First-principles data

antifluorite lithium telluride (No. 225) was studied in PET-OMAD-S (machine-learned potential), where its average volume per atom equals 22 A^3/atom. In experiments on it, the volume is 22.93 Å³/atom (diffraction). Within GGA-PBEsol, rock salt sodium chloride (No. 225) (at 2 GPa) is found to have an isotropic Poisson ratio (VRH) of 0.281, a vL (polycrystal) of 5.049 km/s, a transverse elastic wave velocity in the polycrystal of 2.788 km/s and a Debye temperature (elastic) of 337.9 K. Measurements on NaCl (Fm-3m) at ambient pressure find a longitudinal speed of sound of 4.63 km/s (298 K) and a Debye temperature of 321 K (from elastic constants at 4.2 K). Measurements on NaCl (halite, Fm-3m) at ambient pressure find a transverse speed of sound of 2.63 km/s (isotropic polycrystal average). Measurements on NaCl (rocksalt, Fm-3m) at ambient pressure find a Poisson's ratio of 0.26.